Simulation summary

Within DFT (PBEsol), wurtzite InP (+2.25% shear strain between [0001] and [1-100]) is found to have a theoretical smallest valence-to-conduction band gap at the same k-point of 0.630 eV. Measurements on InP (P63mc) find a band gap of 1.42 eV (nanostructure, 300 K, photoluminescence).
SnZrPb2O6 (Pmm2, No. 25) (+2% biaxial strain in the (001) plane) was studied in evGW@r²SCAN, where its theoretical smallest valence-to-conduction band gap at the same k-point equals 3.971 eV.
Within GW (G0W0@HSE06), Ag2ScNaCl6 (R3, No. 146) (at 6 GPa) is found to have a theoretical smallest valence-to-conduction band gap at the same k-point of 5.919 eV.
Within GW (G0W0@r²SCAN), Al3Ga5Te3Se5 (P3m1, No. 156) is found to have a theoretical smallest valence-to-conduction band gap at the same k-point of 1.660 eV.
Within HSE06+D3(BJ), C14H12N2O4 (P-1, No. 2) (at 3 GPa) is found to have a theoretical smallest valence-to-conduction band gap at the same k-point of 3.386 eV.
orthorhombic perovskite TiBaO3 (+1.5% shear strain between [010] and [100]) was studied in DD-RSH-CAM, where its theoretical smallest valence-to-conduction band gap at the same k-point equals 5.527 eV. As measured, unstrained TiBaO3 (tetragonal, P4mm) has a smallest direct gap of 3.13 eV (single crystal, 298 K, from k^2 extrapolation, optical absorption edge).
Within hybrid DFT (HSE06), PbCu4SiS4Se2 (Cm, No. 8) (-3.6% biaxial strain in the (001) plane, other dimensions held) (remark: doubtful) is found to have a theoretical smallest valence-to-conduction band gap at the same k-point of 0.216 eV.
Within DFT (LDA), ScLaO3 (P3m1, No. 156) is found to have a theoretical smallest valence-to-conduction band gap at the same k-point of 3.825 eV. As measured, ScLaO3 (Pnma) has a band gap of 6.0 eV (onset of optical conductivity).
InOBr (Pmmn, No. 59) was studied in HSE06+D3(BJ), where its theoretical smallest valence-to-conduction band gap at the same k-point equals 3.632 eV.
AlScAg2S2Te2 (C2, No. 5) was studied in TASK, where its theoretical smallest valence-to-conduction band gap at the same k-point equals 2.301 eV.
In6S7 (P2_1/m, No. 11) (-1.6% uniaxial strain along [010]) was studied in DFT (r2SCAN), where its theoretical smallest valence-to-conduction band gap at the same k-point equals 0.475 eV. Experiment gives unstrained In6S7 (P21/m) a band gap of 0.75 eV (intrinsic dark conductivity).
Sb2SSeTe (C2/m, No. 12) (-3% biaxial strain in the (100) plane) was studied in vdW-DF2, where its theoretical smallest valence-to-conduction band gap at the same k-point equals 0.218 eV.
AlRuKH6 (P312, No. 149) was studied in evGW0@PBEsol, where its theoretical smallest valence-to-conduction band gap at the same k-point equals 3.620 eV.
InAl5N6 (P3m1) (-3% biaxial strain in the (0001) plane, other dimensions held) was studied in HSE06@PBE, where its theoretical smallest valence-to-conduction band gap at the same k-point equals 2.492 eV.
Within GW (G0W0@r²SCAN), Rb2SBr4 (I4/mmm, No. 139) is found to have a theoretical smallest valence-to-conduction band gap at the same k-point of 4.410 eV.
Within hybrid DFT (HSE06), AuAgBa2Te2F2 (P-4m2, No. 115) is found to have a theoretical smallest valence-to-conduction band gap at the same k-point of 1.809 eV and a direction-averaged hole mass m_h (harmonic mean) of 0.485 m₀.
Within hybrid DFT (HSE06), Pt4S6SeTe (P3m1, No. 156) (remark: doubtful) is found to have a theoretical smallest valence-to-conduction band gap at the same k-point of 1.144 eV.
Within r²SCANh, C6H6AlIO2 (P-1, No. 2) (at 0.5 GPa) is found to have a theoretical smallest valence-to-conduction band gap at the same k-point of 4.033 eV.
Within DFT (LDA), ZnCd5S2Te4 (P3m1, No. 156) (remark: doubtful: the gap is so narrow that the bands may be crossed or inverted) is found to have a theoretical smallest valence-to-conduction band gap at the same k-point of 0.028 eV.
C16H11BrO (P2_1/c, No. 14) (at 1 GPa) was studied in DD-PBE0+SOC, where its theoretical smallest valence-to-conduction band gap at the same k-point equals 3.558 eV.
Within DFT (LDA), rosiaite (PbSb2O6) (-1.5% biaxial strain in the (0001) plane) is found to have a theoretical smallest valence-to-conduction band gap at the same k-point of 2.191 eV.
Within DFT (PBEsol), Ga4GeO4 (Cmc2_1, No. 36) is found to have a theoretical smallest valence-to-conduction band gap at the same k-point of 1.698 eV.
Zr4Se2TeS5 (Cm, No. 8) was studied in GW (G0W0@r²SCAN), where its theoretical smallest valence-to-conduction band gap at the same k-point equals 1.117 eV.
Within DFT (r2SCAN), Cu2KCsC4 (P4/mmm, No. 123) (+1.5% biaxial strain in the (001) plane, other dimensions held) is found to have a theoretical smallest valence-to-conduction band gap at the same k-point of 1.990 eV.
Within TASK, Pb4MgS5 (R-3m, No. 166) is found to have a theoretical smallest valence-to-conduction band gap at the same k-point of 1.783 eV.
AuS2TaO7 (Cmcm, No. 63) (on the lattice of AgS2TaO7) was studied in r²SCAN+D3(BJ), where its theoretical smallest valence-to-conduction band gap at the same k-point equals 1.726 eV.
CdMg3CsSb3 (Pmm2, No. 25) was studied in hybrid DFT (HSE06), where its theoretical smallest valence-to-conduction band gap at the same k-point equals 1.205 eV.
Within HSE06+D3, C16H4Cl4N4 (P-1) (at 1 GPa) is found to have a theoretical smallest valence-to-conduction band gap at the same k-point of 2.349 eV.
Within QSGW, GaBN2 (P3m1, No. 156) (-2% biaxial strain in the (0001) plane) is found to have a theoretical smallest valence-to-conduction band gap at the same k-point of 5.381 eV.
Zn5HgS5Se (P3m1, No. 156) was studied in hybrid DFT (HSE06), where its theoretical smallest valence-to-conduction band gap at the same k-point equals 2.057 eV and its median photon energy hν for optical transitions equals 7.226 eV.
Within GW (G0W0@r²SCAN), Na6Si2O7 (P2/c, No. 13) (+2% biaxial strain in the (001) plane, other dimensions held) is found to have a theoretical smallest valence-to-conduction band gap at the same k-point of 6.019 eV.
Within B1WC, KBrCl6 (C2/m, No. 12) is found to have a theoretical smallest valence-to-conduction band gap at the same k-point of 3.060 eV.